DFT results

compound & symmetry & functional & result & expt. \\
\hline
Cu2ZnSnSe4 & I-42m, no. 121 & AM05 & lattice constant a 5.676 Å; lattice constant c 11.346 Å & a = 5.688, c = 11.341 Å (stannite, 300 K) \\
NaCeP2Se6 & P21/c & PBEsol & lattice constant a 12.044 Å; lattice constant b 7.657 Å; lattice constant c 11.557 Å; cell angle β 111.79 degrees & - \\
Th7Rh3 & P6_3mc, no. 186 & vdW-DF-cx & lattice constant a 9.914 Å; lattice constant c 6.205 Å & a = 10.031, c = 6.287 Å (D102) \\
GdPt2 & Fd-3m, no. 227 & optB88-vdW & lattice constant a 7.726 Å & a = 7.634 Å (diffraction) \\
K3GdF6 & P2_1/c, no. 14 & revPBE & lattice constant a 6.587 Å; lattice constant b 6.805 Å; lattice constant c 11.500 Å; cell angle β 124.35 degrees & a = 6.376, b = 6.592 Å (single crystal, single-crystal X-ray diffraction, on the paper's own axes) \\
GdCd4O(BO3)3 & Cm, no. 8 & PBEsol & lattice constant a 7.901 Å; lattice constant b 15.649 Å; lattice constant c 3.519 Å; cell angle β 100.01 degrees & - \\
Re4Si7 & Cm & vdW-DF3-opt2 & lattice constant a 23.218 Å; lattice constant b 3.152 Å; lattice constant c 8.318 Å; cell angle β 92.83 degrees & - \\
YGa2 & P6/mmm & rVV10 & lattice constant a 4.242 Å; lattice constant c 4.117 Å & a = 4.217, c = 4.111 Å (AlB2 type) \\
A15 V3Ge & - & optB88-vdW & lattice constant a 4.751 Å & a = 4.763 Å (A15) \\
O3-LiVO2 & - & RPBE & lattice constant a 2.904 Å; lattice constant c 15.063 Å & a = 2.84, c = 14.7 Å (α-NaFeO2 type) \\
CaV2O6 & C2/m, no. 12 & optB86b-vdW & lattice constant a 9.886 Å; lattice constant b 3.642 Å; lattice constant c 7.139 Å; cell angle β 104.67 degrees & a = 10.049, b = 3.671, c = 7.033 Å (powder XRD, on the paper's own axes) \\
tetragonal LaOCl & - & PBE+D3 & lattice constant a 4.100 Å; lattice constant c 6.882 Å & a = 4.113, c = 6.871 Å (PbFCl type, X-ray diffraction) \\
scheelite-type CaMoO4 & - & r²SCAN & lattice constant a 5.226 Å; lattice constant c 11.383 Å & a = 5.228, c = 11.438 Å (tetragonal scheelite, powder XRD) \\
tetragonal Na3PS4 & P-42_1c, no. 114 & MS2 & lattice constant a 6.918 Å; lattice constant c 7.063 Å & a = 6.954, c = 7.088 Å (298 K, powder XRD) \\
Heusler Pd2ZrSn & - & optB88-vdW & lattice constant a 6.629 Å & a = 6.561 Å (cubic MnCu2Al-type full Heusler, 300 K, powder XRD) \\
alpha-MoSi2 & - & r2SCAN+D3 & lattice constant a 3.184 Å; lattice constant c 7.786 Å & a = 3.19, c = 7.83 Å (C11b) \\
beta-K2SO4-type Ba2SiO4 & - & HSE06+D3 & lattice constant a 7.436 Å; lattice constant b 5.725 Å; lattice constant c 10.125 Å & a = 7.513, b = 5.772, c = 10.225 Å (diffraction, on the paper's own axes) \\
CdI2-type GeI2 & P-3m1, no. 164 & r²SCAN & lattice constant a 4.270 Å; lattice constant c 7.162 Å & a = 4.249, c = 6.833 Å (hexagonal, single crystal) \\
ThSi2 & P6/mmm & HSEsol & lattice constant a 4.082 Å; lattice constant c 4.133 Å & a = 4.136, c = 4.126 Å (X-ray diffraction) \\
CrB-type PrNi & - & PBE0 & lattice constant a 3.764 Å; lattice constant b 10.790 Å; lattice constant c 4.402 Å & a = 3.831, b = 10.543, c = 4.369 Å (diffraction, on the paper's own axes) \\
Ru2TiSi & Fm-3m & revTPSS & lattice constant a 5.944 Å & a = 5.96 Å (L2_1, powder, XRD Rietveld refinement) \\
NaMgF3 & Pnma & revTPSS & lattice constant a 5.526 Å; lattice constant b 7.705 Å; lattice constant c 5.383 Å & a = 5.481, b = 7.638, c = 5.332 Å (100 K, diffraction, on the paper's own axes) \\
CuSO4 & Pnma, no. 62 & r2SCAN0 & lattice constant a 8.377 Å; lattice constant b 6.661 Å; lattice constant c 4.809 Å & a = 8.396, b = 6.676, c = 4.827 Å (100 K, diffraction, on the paper's own axes) \\
Cs2HgSe2 & Pbam, no. 55 & optB88-vdW & lattice constant a 8.281 Å; lattice constant b 10.303 Å; lattice constant c 4.760 Å & a = 8.185, b = 10.33, c = 4.711 Å (single crystal, 100 K, single-crystal X-ray diffraction, on the paper's own axes) \\
kagome-staircase Ni3V2O8 & - & BEEF-vdW & lattice constant a 5.984 Å; lattice constant b 11.549 Å; lattice constant c 8.319 Å & a = 5.932, b = 11.385, c = 8.239 Å (299 K, diffraction, on the paper's own axes) \\
MnGeP2 chalcopyrite & - & revPBE & lattice constant a 5.597 Å; lattice constant c 10.687 Å & - \\
C15 LuAl2 & - & vdW-DF3-opt2 & lattice constant a 7.699 Å & a = 7.742 Å (powder XRD) \\
GdPd & Cmcm, no. 63 & optB88-vdW & lattice constant a 3.786 Å; lattice constant b 10.722 Å; lattice constant c 4.532 Å & a = 3.736, b = 10.55, c = 4.548 Å (diffraction, on the paper's own axes) \\
hcp Tm & P6_3/mmc, no. 194 & revPBE & lattice constant a 3.597 Å; lattice constant c 5.592 Å & a = 3.543, c = 5.571 Å (diffraction) \\
KGaSnSe4 & I222 & PBE & lattice constant a 6.525 Å; lattice constant b 8.538 Å; lattice constant c 8.492 Å & - \\
ZnAl2O4 spinel & Fd-3m & r2SCAN0 & lattice constant a 8.029 Å & a = 8.091 Å (diffraction) \\
FeGa3 & P42/mnm & vdW-DF2 & lattice constant a 6.458 Å; lattice constant c 6.857 Å & a = 6.262, c = 6.556 Å \\